Formula, Space group, Method, Remark, Result, measured
Cu, Fm-3m, HSEsol, -, lattice parameter along the a axis 3.581 Å, a = 3.62 Å (fcc)
Li2SO4·H2O, P21, r2SCAN+D4, -, lattice parameter along the a axis 5.421 Å; unit cell dimension b 4.781 Å; lattice parameter c 8.082 Å; beta 107.01 °, "a = 5.448, b = 4.834, c = 8.141 Å (single crystal, 90 K, single-crystal X-ray diffraction, on the paper's own axes)"
RhGe, Pnma, PBE, -, lattice parameter along the a axis 5.711 Å; unit cell dimension b 3.344 Å; lattice parameter c 6.482 Å, "a = 5.704, b = 3.215, c = 6.504 Å (orthorhombic MnP-type, Pnma setting, single crystal X-ray diffraction, on the paper's own axes)"
jadarite NaLiHSiB₃O₈, -, MS2, -, lattice parameter along the a axis 6.739 Å; unit cell dimension b 13.832 Å; lattice parameter c 7.663 Å; beta 124.19 °, -
CeCo3B2, P6/mmm, LDA, -, lattice parameter along the a axis 4.937 Å; lattice parameter c 2.956 Å, a = 5.058 Å (298 K)
spinel zinc thiochromite, -, optB88-vdW, -, lattice parameter along the a axis 10.008 Å, a = 9.974 Å (diffraction)
FeSi-type rhenium monosilicide, -, HSE06+D3, -, lattice parameter along the a axis 4.702 Å, a = 4.775 Å (FeSi type)
CdI2-type magnesium iodide, -, HSE06, -, lattice parameter along the a axis 4.176 Å; lattice parameter c 7.612 Å, "a = 4.14, c = 6.9 Å (CdI2 type)"
Ba3Ta2Se9, P21/c, r2SCAN, -, lattice parameter along the a axis 7.431 Å; unit cell dimension b 12.561 Å; lattice parameter c 17.754 Å; beta 97.16 °, "a = 7.358, b = 12.374, c = 17.593 Å (monoclinic Ba3TM2Se9 type, 273 K, single-crystal XRD, on the paper's own axes)"
iron carbide (Fe₇C₃), Pnma, revPBE+D3, -, lattice parameter along the a axis 4.458 Å; unit cell dimension b 6.786 Å; lattice parameter c 11.624 Å, "a = 4.537, b = 6.892, c = 11.913 Å (diffraction, on the paper's own axes)"
NaCl-type barium sulfide, -, optB88-vdW, -, lattice parameter along the a axis 6.392 Å, "a = 6.35 Å (rock salt, 298 K)"
lithium palladium boride (Li₂Pd₃B), P4₃32, revPBE, -, lattice parameter along the a axis 6.865 Å, "a = 6.7 Å (polycrystal, electron diffraction)"
vanadium(III) chloride (VCl₃), R3̄, BLYP, it relaxed far from the starting structure, lattice parameter along the a axis 6.378 Å; lattice parameter c 31.850 Å, "a = 6.045, c = 17.45 Å (hexagonal, 298 K)"
tungsten tetrachloride (WCl₄), C2/m, vdW-DF3-opt2, -, lattice parameter along the a axis 11.629 Å; unit cell dimension b 6.438 Å; lattice parameter c 8.102 Å; beta 131.52 °, "a = 11.782, b = 6.475, c = 8.062 Å (single crystal, single-crystal X-ray diffraction, on the paper's own axes)"
2H-tungsten diselenide, P6₃/mmc, AM05, it relaxed far from the starting structure, lattice parameter along the a axis 3.266 Å; lattice parameter c 20.536 Å, "a = 3.282, c = 12.937 Å (2H)"
willemite-type zinc germanate, -, LAK, -, lattice parameter along the a axis 14.383 Å; lattice parameter c 9.633 Å, "a = 14.233, c = 9.526 Å (undoped, XRD Rietveld refinement)"
gallium vanadium sulfide (GaV₄S₈), F4̄3m, MS2, -, lattice parameter along the a axis 9.833 Å, "a = 9.665 Å (295 K, synchrotron powder X-ray diffraction)"
beta-Ti₃Au, Pm3̄n, vdW-DF2, -, lattice parameter along the a axis 5.207 Å, a = 5.097 Å (A15)
beryllium hexaaluminate (BeAl₆O₁₀), P2₁/c, optB86b-vdW, -, lattice parameter along the a axis 8.974 Å; unit cell dimension b 13.901 Å; lattice parameter c 9.607 Å; beta 90.03 °, -
D022 TaPd3, I4/mmm, OFR2, -, lattice parameter along the a axis 3.880 Å; lattice parameter c 7.959 Å, "a = 3.88, c = 7.978 Å (D022)"
CoNb2O6, Pbcn, r2SCAN+D3, -, lattice parameter along the a axis 14.093 Å; unit cell dimension b 5.712 Å; lattice parameter c 5.026 Å, "a = 14.134, b = 5.702, c = 5.038 Å (orthorhombic columbite, 2.5 K, Pbcn setting, diffraction, on the paper's own axes)"
cubic Y2O3, Ia-3, r2SCAN+rVV10, -, lattice parameter along the a axis 10.584 Å, a = 10.606 Å (diffraction)
Li2In2GeSe6, Cc, PBEsol, -, lattice parameter along the a axis 12.669 Å; unit cell dimension b 7.463 Å; lattice parameter c 12.626 Å; beta 110.30 °, "a = 12.723, b = 7.453, c = 12.67 Å (single crystal, 296 K, single-crystal diffraction, on the paper's own axes)"
wolframite-type manganese molybdate, P2/c, PBE+D3, D3 may have made this false, lattice parameter along the a axis 4.700 Å; unit cell dimension b 5.726 Å; lattice parameter c 4.954 Å; beta 90.65 °, -